Relaxed structures from a DFT study of cubic SrTiO3 (Pm-3m) with Sb on 6.25% of the Ti sites (1.0×10²¹ cm⁻³); periodic array of neutral dopants, at the undoped r2SCAN lattice

They can include metastable forms, forms that only their symmetry keeps from distorting, and reference structures, such as a clean host or a free molecule. Many lattices were held, and may come from another functional.

A doped cell (48 O, 1 Sb, 16 Sr and 15 Ti atoms), relaxed in r2SCAN on the undoped crystal's lattice:
80
Lattice="0 7.8133 7.8133 7.8133 0 7.8133 7.8133 7.8133 0" pbc="T T T"
O 1.953 1.953 0
O 5.86 5.86 -0.001
O 1.953 0 1.953
O 0 1.953 1.953
Sb 1.953 1.953 1.953
O 3.906 1.953 1.953
O 1.953 3.906 1.953
Ti 5.86 5.86 1.953
O 1.953 1.953 3.906
Sr 3.938 3.938 3.938
Sr 7.804 3.916 3.916
O 5.86 5.86 3.908
Sr 3.916 7.804 3.916
Sr 7.782 7.782 3.938
O 5.86 -0.001 5.86
Ti 5.86 1.953 5.86
O 5.86 3.908 5.86
O -0.001 5.86 5.86
Ti 1.953 5.86 5.86
O 3.908 5.86 5.86
Ti 5.86 5.86 5.86
O 7.812 5.86 5.86
Ti 9.767 5.86 5.86
O 11.721 5.86 5.86
O 5.86 7.812 5.86
O 9.767 7.816 5.863
Ti 5.86 9.767 5.86
O 7.816 9.767 5.863
Ti 9.767 9.767 5.898
O 11.718 9.767 5.863
O 5.86 11.721 5.86
O 9.767 11.718 5.863
Sr 3.916 3.916 7.804
Sr 7.782 3.938 7.782
O 5.86 5.86 7.812
O 9.767 5.863 7.816
Sr 3.938 7.782 7.782
Sr 7.804 7.804 7.804
Sr 11.729 7.804 7.804
O 5.863 9.767 7.816
O 9.767 9.767 7.816
O 13.67 9.767 7.816
Sr 7.804 11.729 7.804
O 9.767 13.67 7.816
Ti 5.86 5.86 9.767
O 7.816 5.863 9.767
Ti 9.767 5.898 9.767
O 11.718 5.863 9.767
O 5.863 7.816 9.767
O 9.767 7.816 9.767
O 13.67 7.816 9.767
Ti 5.898 9.767 9.767
O 7.816 9.767 9.767
Ti 9.767 9.767 9.767
O 11.717 9.767 9.767
Ti 13.635 9.767 9.767
O 5.863 11.718 9.767
O 9.767 11.717 9.767
O 13.67 11.718 9.767
Ti 9.767 13.635 9.767
O 7.816 13.67 9.767
O 11.718 13.67 9.767
O 5.86 5.86 11.721
O 9.767 5.863 11.718
Sr 7.804 7.804 11.729
O 5.863 9.767 11.718
O 9.767 9.767 11.717
O 13.67 9.767 11.718
Sr 11.729 11.729 11.729
O 9.767 13.67 11.718
Sr 15.596 11.751 11.751
Sr 11.751 15.596 11.751
Ti 9.767 9.767 13.635
O 9.767 7.816 13.67
O 7.816 9.767 13.67
O 11.718 9.767 13.67
O 9.767 11.718 13.67
Ti 13.673 13.673 13.673
Sr 11.751 11.751 15.596
Sr 15.596 15.596 15.596

A doped cell (48 O, 1 Sb, 16 Sr and 15 Ti atoms), relaxed in r2SCAN on the undoped crystal's lattice:
80
Lattice="0 7.8133 7.8133 7.8133 0 7.8133 7.8133 7.8133 0" pbc="T T T"
Sb 1.953 1.954 1.953
O 5.857 3.904 2.031
Ti 5.861 5.861 1.953
O 7.816 5.851 2.01
O 3.904 1.949 2.111
O 9.754 7.817 2.139
O 1.8 2.135 3.9
Sr 3.936 3.934 3.936
Sr 7.796 3.924 3.915
O 2.007 5.721 3.898
O 5.803 5.936 3.906
Sr 3.921 7.801 3.917
Sr 7.786 7.785 3.939
O 5.976 9.691 3.898
O 3.9 1.963 5.738
O 9.771 7.821 5.717
O 5.87 3.907 5.782
O 7.813 5.866 5.803
Ti 5.862 1.953 5.862
Ti 1.954 5.86 5.862
O 3.907 5.852 5.914
Ti 5.861 5.859 5.858
Ti 9.767 5.86 5.862
O 11.719 5.855 5.915
O 5.853 7.813 5.933
O 13.663 7.814 5.936
Ti 5.861 9.767 5.863
Ti 9.769 9.766 5.896
O 7.82 1.944 5.98
O 9.761 3.9 6
O 7.813 9.758 5.98
O 9.76 11.72 6.002
Sr 3.913 3.917 7.805
Sr 7.777 3.941 7.783
O 5.912 5.787 7.811
O 1.898 5.999 7.818
O 9.709 6.007 7.811
Sr 3.954 7.768 7.786
Sr 7.804 7.808 7.806
Sr 11.738 7.796 7.807
O 2.106 9.585 7.819
O 9.878 9.634 7.814
O 5.743 9.842 7.818
O 13.548 9.844 7.812
Sr 7.8 11.731 7.806
O 5.916 13.597 7.812
O 7.814 1.958 9.605
O 9.778 3.904 9.578
O 9.773 11.718 9.632
O 3.903 5.866 9.709
O 11.716 5.87 9.707
O 5.868 7.817 9.688
O 13.675 7.817 9.686
O 7.816 9.772 9.651
Ti 5.861 5.86 9.767
O 7.816 5.854 9.822
Ti 9.768 5.898 9.769
Ti 5.898 9.768 9.769
Ti 9.767 9.767 9.767
Ti 13.636 9.766 9.769
O 13.664 11.717 9.843
Ti 9.767 13.636 9.768
O 9.759 7.816 9.901
O 11.715 9.761 9.881
O 5.807 5.933 11.72
Sr 7.808 7.804 11.73
O 5.984 9.689 11.719
O 9.653 9.9 11.718
Sr 11.729 11.727 11.729
Sr 15.582 11.764 11.749
O 9.823 13.529 11.719
Sr 11.757 15.593 11.752
O 9.773 7.813 13.528
O 7.813 5.868 13.617
Ti 9.767 9.767 13.637
O 11.719 9.775 13.551
O 13.679 11.72 13.598
Ti 13.673 13.674 13.675
Sr 11.749 11.749 15.596
Sr 15.598 15.599 15.598
